DFT results

CS2 (carbon disulfide) in Pbcn, 1.5 GPa by DFT (LDA) → V/N 20.1 A^3/atom
YB12 in Fm-3m by DFT (PBEsol) → V/N 8.0 A^3/atom [measured: volume 8.11 Å³/atom (diffraction)]
Hf4CO in Cmmm by DFT (PBEsol) → computed electronic band gap 0.00 eV
Sr4CrFeO6 in C2/m, uniaxial [001] strain of -0.8% by DFT (r2SCAN) → maximum local spin moment 3.493 Bohr magnetons, total energy per atom referenced to zero strain 0.634 meV per atom, σ (uniaxial, tension positive) -1.339 GPa
CdSnZn2Te4 in C2/m by MS-PBEl → N(E) within ~0.2 eV of EF 0.166 states/eV per atom
MgVN2 in R-3m, spins alternating (10-11) planes by hybrid DFT (HSE06) (remark: doubtful: the cells may be in different spin or electronic states, so their differences needn't come from the stated change) → maximum local spin moment 0.780 Bohr magnetons
Ba2SnSb2 in Immm, same cell size and shape as Ba2SnBi2 by OFR2 → N(E) within ~0.2 eV of EF 0.416 states/eV per atom
Cu2ZnSnS4 (CZTS) in Pmc21 by DFT (PBEsol) → E − E(Pmn21 ordering) 35.55 meV per atom
V9Se8 in P1 by PET-OMAD-S (machine-learned potential) → softest optical mode frequency at q = 0 (negative if unstable) 81.07 cm⁻¹
LuPd3Au in P1, P1 ordering, 39% unlike pairs by DFT (PBEsol) → formation energy per atom -0.64 eV atom⁻¹
WTiTe4 in Cmm2 by rev-vdW-DF2 → N(E) within ~0.2 eV of EF 0.680 states/eV per atom
Hf3Cr2C2N3 in R3m by hybrid DFT (HSE06) → magnetic moment per atom 0.52 Bohr magnetons per atom
AlFeO3 in R3c by GAM (remark: not the ground state) → magnetic moment per atom 1.00 Bohr magnetons per atom [measured: AlFeO3 (orthorhombic, Pna21): saturation moment per atom 0.08 μB (powder, approximate, spontaneous magnetization per Fe)]
C4H7BrINTe2 in Cc, +2% strain along the [001] axis, no transverse cell relaxation by PET-OMat-S (machine-learned potential) → total energy per atom referenced to zero strain 0.267 meV per atom, σ (uniaxial, tension positive) 0.165 GPa
AgGaP2Se6 in P-31c, (0001) in-plane biaxial strain of -0.5% by HSE06+D3 → computed min. direct gap 1.575 eV [measured: unstrained AgGaP2Se6 (α, orthorhombic, Pbca): band gap 2.6 eV]
Na3TaSe4 in I-42m by DFT (r2SCAN) (remark: doubtful: two programs disagree under PBEsol) → harmonic mean of the directional hole effective masses 1.808 m₀
CoAu3Sn4 in P-3m1 by HSE12s+SOC (remark: doubtful: the run may have ended in a false, metastable or unconverged electronic or spin state) → N(E) within ~0.2 eV of EF 0.360 states/eV per atom
BaNbS3 in Pm-3m, (001) in-plane biaxial strain of +0.5% by HSE12s → N(E) within ~0.2 eV of EF 0.233 states/eV per atom, total energy per atom referenced to zero strain 0.730 meV per atom, average in-plane stress (σxx + σyy)/2 (tensile > 0) 1.007 GPa
Lu (lutetium) in P63/mmc, +1.5% strain along the [11-20] axis, no transverse cell relaxation by DFT (r2SCAN) → mean NN distance 3.403 Å, minimum distance from Lu to its nearest neighbors 3.403 Å, longest Lu–X distance (X = first-shell neighbor) 3.557 Å
Mg4IrPtAl2 in P-6m2, (0001) in-plane biaxial strain of +1% by DFT (LDA) → computed electronic band gap 0.00 eV
Na2CuSbS4 in Amm2 by PET-OMat-S (machine-learned potential) → E − E(I-42m ordering) 107.7 meV per atom
C2N2Te3 in Pnma by hybrid DFT (HSE06) → average electron effective mass 0.63 m₀
CsRbBa2P2 in P-4m2 by DFT (r2SCAN) → elastic Debye temperature θD 128.9 K
WMo2TiSe8 in P3m1 by DFT (r2SCAN) → N(E) within ~0.4 eV of EF 0.147 states/eV per atom